HSE06@PBE predicts that SnGeSiSe6 [P2] (-0.8% biaxial strain in the (100) plane) has a theoretical minimum direct band gap of 1.058 eV. HSE06@PBE gives Cd3Be3SSe5 [P3m1] (-4.5% biaxial strain in the (0001) plane, other dimensions held) a theoretical minimum direct band gap of 1.452 eV. DFT (r2SCAN) predicts that CaPbZr2O6 [P4/mmm] has a theoretical minimum direct band gap of 3.384 eV. DFT (r2SCAN) predicts that cubic BaCl2 [Fm-3m] (ε_[001] = -0.75%, uniaxial) has a theoretical minimum direct band gap of 6.066 eV. PBE0@PBE gives Mg2Ga2O5 [P21/m] a theoretical minimum direct band gap of 5.004 eV. HSEsol gives ordered MoS1.5Se0.5 [P3m1] (ε_[1-100] = -1.5%, uniaxial) a theoretical minimum direct band gap of 1.976 eV. r2SCAN+rVV10 gives BaLaAlO4 [I4mm] (on the lattice of SrLaAlO4) a theoretical minimum direct band gap of 3.079 eV. rev-vdW-DF2 gives TiSi3C4 [P3m1] a theoretical minimum direct band gap of 1.312 eV. Experiment gives BiTaO4 (P-1) a band gap of 3.06 eV (powder, UV-vis diffuse reflectance). RPBE gives BiTaO4 [Cmmm] a theoretical minimum direct band gap of 1.993 eV. HSE03 predicts that cubic KNbO3 (ε_[111] = +2.4%, uniaxial) has a theoretical minimum direct band gap of 2.981 eV. hybrid DFT (HSE06) gives GeSiC2 [P3m1] (+2% biaxial strain in the (0001) plane) a theoretical minimum direct band gap of 4.131 eV. r2SCAN0 gives ScCu2AlO4 [P-3m1] a theoretical minimum direct band gap of 4.724 eV. HSE06@PBE predicts that ordered Sn0.5Si0.5O2 [Cmmm] ((001)-plane biaxial strain: +2%) has a theoretical minimum direct band gap of 3.704 eV. In the lab, La2O3 (C-form, Ia-3) shows an optical gap of 5.6 eV (film, onset of strong absorption, UV absorption edge). hybrid DFT (HSE06) gives hexagonal La2O3 [P-3m1] (+1% biaxial strain in the (0001) plane) a theoretical minimum direct band gap of 5.407 eV. PW91 gives Mg2ZrSiO6 [Pmm2] a theoretical minimum direct band gap of 3.343 eV. HSE06@PBE predicts that SnBeS2 [Cm] has a theoretical minimum direct band gap of 2.892 eV. HSE06@PBE predicts that ordered In0.5Ga0.5S0.5Se0.5 [P-6m2] ((0001)-plane biaxial strain: -2%) has a theoretical minimum direct band gap of 1.755 eV. hybrid DFT (HSE06) predicts that Y5GaN6 [P-6m2] has a theoretical minimum direct band gap of 2.014 eV. Experimentally, GaP (P63mc) has a band gap of 2.19 eV (nanostructure, film, 10 K, photoluminescence excitation). HSE06@PBE predicts that wurtzite GaP [P63mc] has a theoretical minimum direct band gap of 2.157 eV. DFT (PBE) gives Pb2HfZrO6 [I4/m] (on the lattice of Pb2HfTiO6) a theoretical minimum direct band gap of 2.284 eV. HSE06@PBE predicts that ordered K0.5Li0.5HO [Pm] ((100)-plane biaxial strain: -1%) has a theoretical minimum direct band gap of 4.785 eV. DFT (r2SCAN) predicts that Pb2AsTaO6 [Amm2] (on the lattice of Pb2SbTaO6) has a theoretical minimum direct band gap of 1.929 eV. DFT (PBEsol) predicts that a two-dimensional structure of GeSb2Se2Te2 (+2.25% uniaxial strain along the shortest lattice vector) has a theoretical minimum direct band gap of 0.714 eV. PBE+D3 predicts that In5AlP6 [Cm] (ε_[001] = -2%, uniaxial) has a theoretical minimum direct band gap of 0.958 eV.